Crystal, Space group, System, Theory, Remark, Result, experimental value
fcc Ca, -, -, PBE, -, unit cell dimension a 5.527 angstrom; ρ_calc 1.577 g/cm3; avg. NN distance rNN 3.908 angstrom; shortest Ca–X distance (X in the first shell) 3.908 angstrom; longest Ca–X distance (X = first-shell neighbor) 3.908 angstrom, "a = 5.57 Å (α, fcc, electrolytic), density = 1.55 g/cm³ (fc cubic, 293 K)"
trigonal In₃P₂Sb, P3m1, -, MACE-MPA-0 (machine-learned potential), without LO-TO splitting, highest Γ-point phonon frequency 312 cm⁻¹, "In3P2Sb (alloy, F-43m): highest zone-centre phonon = 295 cm⁻¹ (film, room-temperature Raman scattering)"
trigonal NbTa₂Ti₃C₆, P3m1, +0.8% (0001) biaxial strain, PET-MAD-S 1.6 (machine-learned potential), -, E_strain 1.987 meV per atom; mean in-plane normal stress in the tension-positive convention 3.706 GPa, -
cubic Al₂CdSe₄, Fd3̄m, -, r2SCAN, -, Hill-averaged Poisson ratio 0.322; aggregate compressional wave velocity VP 4.707 km/s; transverse wave speed cT in a polycrystalline solid 2.412 km/s; θD^el 283.2 K, -
hexagonal SnO₂, P6₂22, -, PBEsol, -, theoretical Eg (direct) 1.864 eV, SnO2 (P42/mnm): band gap = 3.6 eV (n-type)
tetragonal SnCs₂GeCl₆, P4/mmm, -, PBEsol+D3(BJ), -, theoretical Eg (direct) 0.187 eV, -
monoclinic NiPtRu₆Si₄, Pm, -, PET-OMat-S (machine-learned potential), -, mean atomic volume 13 A^3/atom, -
O3-CrKS₂, -, -, r2SCAN, -, largest local spin magnetic moment μ_spin 3.097 μ_B, "ordered moment = 3.04 μB (for Cr, by neutron scattering)"
monoclinic In₂B₄N₃P₃, Cm, -, PBEsol, -, average distance from the In site to the atoms in its nearest-neighbour shell 2.169 angstrom, -
monoclinic TiHfY₂O₇, C2/m, "C2/m ordering, 100% unlike pairs", r2SCAN, -, theoretical energy band gap 4.7 eV, -
rhombohedral Cd₄S₂SeTe, R3m, +1% (0001) biaxial strain, PET-OMat-S (machine-learned potential), -, mean atomic volume 30 A^3/atom, -
Re2SSe3, P-6m2, on the lattice of W2SSe3, PBE+D3(BJ), -, density of electronic states g(E) within roughly 0.4 eV on either side of the Fermi level 0.829 states/eV per atom; largest local spin magnetic moment μ_spin 0.000 μ_B, -
monoclinic HfGeSi₄N₈, Pm, +1.5% strain applied along the [010] axis, HSE06@PBE, -, theoretical Eg (direct) 4.319 eV, -
Ca3VO4, Pm-3m, -, PBEsol, -, ΔEf -2.6 eV per atom, -
hcp Zr, -, -, PBEsol, -, mean atomic volume 22 A^3/atom, volume = 23.28 Å³/atom (diffraction)
cubic CaC₆, Pm3̄m, -, LDA, -, ΔEf 2.0 eV per atom, -
CsCl-type AlNi, -, same cell size and shape as IrAl, PBEsol, -, avg. NN distance rNN 2.589 angstrom; average Ni-site bond length (8 nearest neighbors) 2.589 angstrom, -
tetragonal SiO₂, I4̄m2, -0.75% (100) biaxial strain, PET-OMat-S+D3(BJ) (machine-learned potential), -, E_strain 0.920 meV per atom; mean in-plane normal stress in the tension-positive convention -0.909 GPa, -
HfZrO4, P-4m2, +1.5% shear strain between [001] and [110], PBEsol, -, avg. NN distance rNN 2.065 angstrom; shortest Zr–X distance (X in the first shell) 2.072 angstrom; longest Zr–X distance (X = first-shell neighbor) 2.073 angstrom, -
tetragonal SnCdSe₂, P4mm, -, rev-vdW-DF2, -, mean atomic volume 27 A^3/atom, -
orthorhombic PtPdS₂, Pmmm, "Pmmm ordering, 67% unlike pairs", PBE, -, ρ_calc 7.911 g/cm3; avg. NN distance rNN 2.335 angstrom, -
alpha-MoSi₂, I4/mmm, -, PET-MAD-S 1.6 (machine-learned potential), -, relative energy E_rel (reference: P6222 structure) -32.03 meV per atom, -
cubic Ni₂SiO₄, Fd3̄m, "(111)-plane biaxial strain: +2.4%, cell clamped out of plane", PBEsol, -, magnetization M 0.6 μ_B/atom, -
monoclinic ordered AlP₀.₅As₀.₅, Cm, +1.6% (001) biaxial strain, LDA, doubtful, effective mass of electrons 0.33 mₑ, -
orthorhombic SnNiMn₅Ge, Amm2, -1% strain applied along the [001] axis, PBE, -, longest Ni–X distance (X = first-shell neighbor) 2.782 angstrom; mean strain normal to the load axis 0.282 %, -
LaPb2TaO6, C2/m, +1.2% biaxial strain in the (001) plane, PBEsol, -, mean atomic volume 15 A^3/atom, -
hexagonal InZnKH₆, P6̄m2, -, r2SCAN, -, mean atomic volume 16 A^3/atom, -
tetragonal WCaO₄, I4₁/amd, -, PET-MAD-S 1.6 (machine-learned potential), -, G_Hill 30.33 GPa; aggregate Young's modulus Y (VRH) 80.74 GPa; elastic tensor component C11 153.6 GPa; elastic tensor component C12 34.71 GPa; elastic tensor component C13 46.64 GPa; elastic tensor component C33 154.7 GPa, "WCaO4 (I41/a): Young's modulus = 96 GPa; WCaO4 (tetragonal, I41/a): shear modulus = 37.41 GPa (293 K, Hill average of measured adiabatic single-crystal elastic constants)"
tetragonal GaAuTe₂, I4/mcm, -, PBE, -, density of electronic states g(E) within roughly 0.4 eV on either side of the Fermi level 0.527 states/eV per atom, -
tetragonal Mn₄CdP₄S, I4/mmm, -, PBEsol, -, theoretical energy band gap 0.0 eV, -
trigonal MgCd₂S₃, P3m1, +3.6% (0001) biaxial strain, WC, -, direction-averaged hole mass mh (harmonic mean) 0.408 mₑ, -
rhombohedral TaZrC₂, R3̄m, -1% strain applied along the [0001] axis, PBEsol, -, "density of electronic states g(E) within roughly 0.2 eV on either side of the Fermi level 0.280 states/eV per atom; ⟨vF⟩ 7.220 10⁵ m/s; E_strain 1.645 meV per atom; uniaxial stress (+ tensile, − compressive) -4.493 GPa", -